[HSE06] orthorhombic Br₅K₄Rb in Immm: calculated band gap = 5.6 eV
[r²SCAN+U] tetragonal Cl₂FInV in P4/mmm: calculated band gap = 1.6 eV
[r2SCAN] tetragonal perovskite O₃SnTi: calculated band gap = 1.2 eV [observed: O3SnTi (R-3): band gap = 1.82 eV (powder, diffuse reflectance)]
[HSE06] monoclinic GePd₈Pt₂ in C2/m: calculated band gap = 0.0 eV
[HSE06] orthorhombic K₂O₃Ti in Cmcm: calculated band gap = 5.2 eV
[HSE06] LaAlGeO5 in C2/c: calculated band gap = 5.5 eV
[HSE06] monoclinic Cl₅NSc₄ in C2/m: calculated band gap = 0.0 eV
[r2SCAN] orthorhombic AgBiZr₆ in Fmmm: calculated band gap = 0.0 eV